PBEsol run on Ba₂Rh₂Zn in R3̄m, #166, (101̄0) biaxial strain, ε = +1.6% finished: lattice constant a = 4.429 Å, density = 5.516 g/cm³, shortest distance from Rh to its first shell of neighbours = 2.572 Å, strain normal to the (10-10) plane = -0.481 %
r2SCAN run on CaTiIrAl in P4̄2m, #111 finished: energy relative to the F-43m order = 76.25 meV/atom
r2SCAN run on Sr₂Cu₂O₅ in Pbam, #55, uniaxial [001] strain of -2% finished: longest distance from O to its first shell of neighbours = 2.105 Å, mean transverse strain = 0.747 %
TM run on Mg₅RhZn in P4/mmm, #123 finished: computed band gap = 0.00 eV
r2SCAN run on SrPtTl₆ in P4/mmm, #123 finished: density of states within about 0.2 eV of the Fermi level = 0.341 states/eV per atom
PBEsol+D3 run on Al₂SeS in R3m, #160 finished: formation energy = -0.82 eV per atom
MACE-MPA-0 (machine-learned potential) run on NbMoCo in P3m1, #156 finished: formation energy = 0.26 eV per atom
LAK run on Hf₃Te₂ in I4/mmm, #139, (001) biaxial strain, ε = +2.4% finished: density of states within about 0.2 eV of the Fermi level = 0.467 states/eV per atom
HSE06 run on AgTlMnTe2 in F222 finished: computed band gap = 1.24 eV
EAM (force field) run on Co₂Pd₇ in P3̄1m, #162 finished: volume = 14.1 Å³ per atom
rev-vdW-DF2 run on zirconium(IV) molybdate in P3̄m1, #164, at a pressure of 4.5 GPa finished: volume = 12.9 Å³ per atom; vs experiment: ZrMo2O8 (C2/c) at ambient pressure: volume = 13.00 Å³/atom (diffraction)
HSE06 run on C₁₄H₁₈Br₂At₂N₂ in P1̄, #2 finished: computed band gap = 3.53 eV
PBEsol run on Li₂CaAg₂As₂ in R3̄m, #166 finished: volume = 18.2 Å³ per atom
HSE03 run on α-B in R-3m, +1.6% uniaxial strain along [11-20] finished: computed band gap = 1.95 eV; vs experiment: unstrained B (β-rhombohedral, R-3m): band gap = 1.5 eV (approximate)
LDA run on Na3Ba3As2Bi in P-62m (remark: doubtful: it includes the strain energy of another functional's geometry) finished: formation energy = -0.95 eV per atom
optPBE-vdW run on Mg₃Y₂O₆ in R3m, #160 (remark: doubtful: it includes the strain energy of another functional's geometry) finished: formation energy = -3.20 eV per atom
N12 run on MgHg₇S₄Se₄ in P3m1, #156, (112̄0) biaxial strain, ε = -1.2% finished: volume = 26.9 Å³ per atom
HSE06 run on Rb₂Cu₂STe in Amm2, #38 finished: volume = 35.4 Å³ per atom
OFR2 run on CeNi in R-3m finished: formation energy = 0.18 eV per atom; vs experiment: CeNi (Cmcm): formation enthalpy = -60.6 kJ/mol (298 K, high temperature calorimetry)
PET-MAD-S 1.6 (machine-learned potential) run on Mg₂Fe₂Ge₂N in C2/m, #12, (010) biaxial strain, ε = +0.5% finished: volume = 14.1 Å³ per atom
optPBE-vdW run on ScMn₂P₂ in I4/mmm, #139 finished: magnetic moment = 0.30 μB per atom
AM05 run on CaSO4 in I41/a finished: volume = 11.5 Å³ per atom; vs experiment: CaSO4 (Cmcm): volume = 12.76 Å³/atom (diffraction)
HSE06 run on La₂MnPt₃As₄ in P4̄m2, #115, magnetic ordering: ferromagnetic finished: density of states within about 0.4 eV of the Fermi level = 0.245 states/eV per atom, spin polarisation near the Fermi level = 5.47 %, largest spin moment on one atom = 4.289 μB
PBEsol run on Sr₂ScInTe₄ in P2/m, #10 finished: lowest optical phonon at the zone centre (negative if imaginary) = 38.72 cm⁻¹